tetragonal Rh₂CoGe in I4/mmm, no. 139, in the Rh₂CoSn lattice by MVS → net magnetization 0.72 μ_B/atom
orthorhombic GdPd₂Sn₃ in Pbcm, no. 57 by PBE+U → net magnetization 0.00 μ_B/atom
rhombohedral Ni₂Cu₄Al in R3m, no. 160, ε_biax = -1.6% in the (0001) plane by PBEsol → net magnetization 0.04 μ_B/atom
tetragonal CrFe₂Ru in I4/mmm, no. 139 by r²SCAN (remark: doubtful) → net magnetization 0.69 μ_B/atom
orthorhombic Co₂Ni₂Cu₃ in Imm2, no. 44, under 4 GPa by optB88-vdW → net magnetization 0.57 μ_B/atom
trigonal IrRhCoCu in P3m1, no. 156, two-up, two-down spin sequence by BEEF-vdW → net magnetization 0.00 μ_B/atom
tetragonal FeIr₄AgGa₂ in P4/mmm, no. 123 by SCAN+rVV10 → net magnetization 0.53 μ_B/atom
cubic CuMn₂Se₄ in Fd3̄m, no. 227, two-up, two-down spin sequence by LDA → net magnetization 0.00 μ_B/atom
Mn2Fe4PdNi5 in Pmm2 by r²SCAN (remark: doubtful: it relaxed to a cell whose proportions differ from the given one's by over 8%) → net magnetization 1.95 μ_B/atom
cubic Mg₃Ni₂₀B₆ in Fm3̄m, no. 225 by PBE → net magnetization 0.00 μ_B/atom
orthorhombic RuCo₅Cu₂ in Immm, no. 71, [001], [100] shear strain component = +4.5% by r²SCAN → net magnetization 1.35 μ_B/atom
tetragonal YCo₂Sb₂ in I4/mmm, no. 139 by r2SCAN-L → net magnetization 0.32 μ_B/atom
Co4Pt in I4/m, spins 120° spiral by PBEsol → net magnetization 0.00 μ_B/atom
monoclinic Fe₂S₃N in Cc, no. 9 by r2SCAN+rVV10 → net magnetization 0.16 μ_B/atom
tetragonal Ca₂CrO₄ in I4/mmm, no. 139, [110], [001] shear strain component = +3% by LDA → net magnetization 0.26 μ_B/atom
YCr2AlO6 in R3, R3 order with 50% unlike pairs by r²SCAN (remark: not the ground state) → net magnetization 0.60 μ_B/atom
Ti4MnSe8 in C2/m by HSE06 (remark: doubtful) → net magnetization 0.23 μ_B/atom
monoclinic MnPdSeS₃ in Cm, no. 8, uniaxial strain ε = +0.8% along [010] by rSCAN → net magnetization 0.49 μ_B/atom
trigonal Zr₂VSSe₅ in P3m1, no. 156 by TM → net magnetization 0.12 μ_B/atom
hexagonal Cu₂VGaO₄ in P6̄m2, no. 187 by BEEF-vdW → net magnetization 0.25 μ_B/atom
ilmenite nickel titanate, uniaxial strain ε = +2% along [0001] by mBJ → net magnetization 0.40 μ_B/atom [expt.: unstrained NiTiO3 (R-3): saturation moment per atom = 0.446 μB (in a saturating field, 1.5 K, pulsed-field magnetisation)]
monoclinic VNi₂Te₆ in C2/m, no. 12, under 6 GPa by HSE06+D3(BJ) → net magnetization 0.24 μ_B/atom
rhombohedral PuO in R3̄m, no. 166 by TM → net magnetization 0.00 μ_B/atom
tetrataenite (NiFe) by r²SCAN → net magnetization 1.76 μ_B/atom [expt.: Fe0.5Ni0.5 (alloy, Fm-3m): saturation moment per atom = 1.69 μB (experimental value quoted from Swartzendruber et al.)]
rhombohedral K₂FeSe₂O₆ in R3̄m, no. 166 by OFR2 → net magnetization 0.36 μ_B/atom
hexagonal MnCN₂ (manganese carbodiimide) in P6̄m2, no. 187 by PBEsol → net magnetization 0.00 μ_B/atom
trigonal HfVS₃Te in P3m1, no. 156 by r2SCAN+rVV10 → net magnetization 0.21 μ_B/atom
trigonal Cs₂MnF₆ (cesium hexafluoromanganate(IV)) in P3̄m1, no. 164, (0001) plane strained biaxially by +2%, remaining dimensions unchanged by LDA → net magnetization 0.33 μ_B/atom
tetragonal EuOBr (europium oxybromide) in P4/nmm, no. 129, uniaxial strain ε = +2.4% along [001] by rev-vdW-DF2+SOC → net magnetization 1.99 μ_B/atom
monoclinic Mn₂Au₄Cu₃ in C2/m, no. 12 by HSE06 → net magnetization 1.02 μ_B/atom
TiCo5 in F-43m, +2.25% biaxial strain in the (001) plane, other dimensions held by LDA → net magnetization 1.01 μ_B/atom
tetragonal Ba₂RuPbS₆ in P4/mmm, no. 123, under 3 GPa by r²SCAN → net magnetization 0.31 μ_B/atom